Simulation summary

Ag2CdGeS4 [#82] was studied in DFT-PBEsol, where its atomic volume equals 22 Å3/atom.
antiperovskite Sc3InN [Pm-3m] (-1% uniaxial strain along [111]) was studied in DFT-HSE06, where its atomic volume equals 17 Å3/atom. In experiments on unstrained Sc3InN (Pm-3m), the volume is 17.60 Å³/atom (diffraction).
Within DFT-r2SCAN, GaAl2N3 [Imm2] (+0.75% uniaxial strain along [001]) is found to have an atomic volume of 11 Å3/atom.
iron [#225] was studied in vdW-DF2 (remark: doubtful), where its atomic volume equals 11 Å3/atom. Experimentally, it has a volume of 11.58 Å³/atom (diffraction).
β-niobium monohydride was studied in r²SCAN+rVV10, where its atomic volume equals 10 Å3/atom.
K2SnHfTe4 [#10] was studied in DFT-PBEsol, where its atomic volume equals 33 Å3/atom.
TiNi6Cd [P4/mmm] was studied in PET-OMat-S (machine-learned potential), where its atomic volume equals 12 Å3/atom.
VMoSi4 [C2/m] was studied in HSE12, where its atomic volume equals 13 Å3/atom.
Sb2Se [#129] was studied in SCAN+rVV10, where its atomic volume equals 27 Å3/atom.
Within DFT-r2SCAN, K2LaRuO6 [Fm-3m] is found to have an atomic volume of 15 Å3/atom.
SrBi2SnO6 [R3] was studied in DFT-PBEsol, where its atomic volume equals 15 Å3/atom.
AgSr2LaSe4 [#10] was studied in PET-OMat-S (machine-learned potential), where its atomic volume equals 29 Å3/atom.
V6Al2C [Immm] was studied in DFT (LDA), where its atomic volume equals 12 Å3/atom.
AgSO4 [P-1] (-3% biaxial strain in the (010) plane) was studied in DFT-PBEsol, where its atomic volume equals 14 Å3/atom.
ordered Mg0.5Zn0.5O [#59] (pressurized to 4 GPa) was studied in DFT-r2SCAN, where its atomic volume equals 9 Å3/atom.
Within r²SCAN+SOC, Ta4W3 [#191] is found to have an atomic volume of 18 Å3/atom.
HgMg5S3Se3 [#156] was studied in DFT-HSE06, where its atomic volume equals 25 Å3/atom.
Within DFT-r2SCAN, MgGaAlSe2STe [#1] is found to have an atomic volume of 26 Å3/atom.
ScPt2Ga [#194] was studied in PET-OMat-S (machine-learned potential), where its atomic volume equals 18 Å3/atom.
Within GAM, MnFe2Zn4 [#166] is found to have an atomic volume of 14 Å3/atom.
Within r²SCAN-L, bismuth tantalate [#8] is found to have an atomic volume of 15 Å3/atom. In experiments on BiTaO4 (Pnna), the volume is 13.72 Å³/atom (diffraction).
Within DFT (LDA), Sc2S [P63mc] is found to have an atomic volume of 19 Å3/atom.
YInS3 [R3c] was studied in BEEF-vdW, where its atomic volume equals 25 Å3/atom.
HfSTe [#186] was studied in DFT (LDA), where its atomic volume equals 24 Å3/atom.